DFT results

formula & symmetry & system & method & remark & result & observed \\
\hline
AlInS6W & P-31c, no. 163 & - & PET-MAD-S 1.6 (machine-learned potential) & - & bulk modulus 84 GPa & - \\
Cd3HgS2Se2 & R-3m, no. 166 & - & PBEsol & - & volume 21.2 Å³ per atom & - \\
MgMnMo2O8 & P2, no. 3 & +1% biaxial strain parallel to (010), zero out-of-plane strain & HSE06 & - & mean distance to the nearest neighbour 1.857 Å; shortest distance from O to its first shell of neighbours 1.765 Å; longest distance from O to its first shell of neighbours 2.193 Å & - \\
PbH3Cl & Cmc21 & - & PET-OMat-S+D3(BJ) (machine-learned potential) & - & shear modulus (Hill average) 4.35 GPa; Young's modulus (Hill average) 11.49 GPa; Poisson's ratio (Hill average) 0.321 & - \\
Ac2LiOsSe6 & Fm-3m, no. 225 & - & LDA & - & lowest optical phonon at the zone centre (negative if imaginary) -80.53 cm⁻¹ & - \\
F4K2O2Te & I4/m, no. 87 & - & LDA & - & electron effective mass 0.84 electron masses & - \\
Ge2Mn & P4/mmm, no. 123 & non-spin-polarized & TM & - & density of states within about 0.4 eV of the Fermi level 0.796 states/eV per atom & - \\
gamma-Ba4O9Ta2 & P63/m, no. 176 & [1-100] axis strained by +2.4%, remaining dimensions unchanged & PBEsol & - & calculated smallest direct gap 4.062 eV & - \\
rutile O2V & - & -0.75% [110] uniaxial strain & MN15-L & - & magnetic moment 0.33 μB per atom & - \\
Pt5Re & P-62m, no. 189 & - & AM05 & - & density of states within about 0.2 eV of the Fermi level 1.257 states/eV per atom & - \\
CuHfSn & P63/mmc, no. 194 & - & PET-OMat-S (machine-learned potential) & - & bulk modulus 110 GPa & - \\
WCo & Pm-3m & - & r²SCAN+SOC & not the ground state & density of states within about 0.2 eV of the Fermi level 0.676 states/eV per atom; largest spin moment on one atom 1.797 μB; largest orbital moment on one atom, in size 0.106 μB & - \\
C5H6O2 & P21/c, no. 14 & - & rVV10 & without LO-TO splitting & highest zone-center phonon 3120 cm⁻¹ & - \\
CoCu4Nb & F-43m, no. 216 & - & r2SCAN & doubtful: a missing or small moment may come from starting with too little spin, or none & formation energy 0.13 eV per atom & - \\
C50H56F4N4O2 & P-1 & - & rMS-RPBEl & - & hole mass (harmonic mean over directions) 2.582 m_e & - \\
AgSn4 & Ccce & - & r2SCAN & - & lowest optical phonon at the zone centre (negative if imaginary) 24.84 cm⁻¹ & - \\
CoPd4NiSn2 & Amm2 & - & r2SCAN & - & density of states within about 0.2 eV of the Fermi level 0.469 states/eV per atom; spin polarisation near the Fermi level -12.66 %; largest spin moment on one atom 1.826 μB & - \\
CoCu10Ru & Cm, no. 8 & Cm atomic arrangement & HSEsol & - & magnetic moment 0.27 μB per atom & - \\
Bi-IV & Cmce & +3% uniaxial strain along [001] & HSE06 & - & volume 31.6 Å³ per atom & unstrained Bi (R-3m): volume = 35.38 Å³/atom (diffraction) \\
Zr2Nb3CrN6 & P3m1 & spins ferromagnetic & HSE06 & - & magnetic moment 0.16 μB per atom & - \\
NaCuCdS2 & P3m1 & at 4.5 GPa & LDA & - & calculated band gap 0.21 eV & - \\
Cd2Cl6Sr & C2/m, no. 12 & - & PBEsol+D3(BJ) & doubtful: it includes the strain energy of another functional's geometry & formation energy -1.62 eV per atom & - \\
vacancy-ordered double perovskite Cl6PtRb2 & Fm-3m, no. 225 & -0.5% equibiaxial strain in (001) & HSE06 & - & calculated band gap 3.24 eV & - \\
ScTe4Y & C2/m, no. 12 & - & PET-OMAD-S (machine-learned potential) & - & transverse speed of sound in a polycrystal 1.990 km/s; elastic Debye temperature 218.4 K & - \\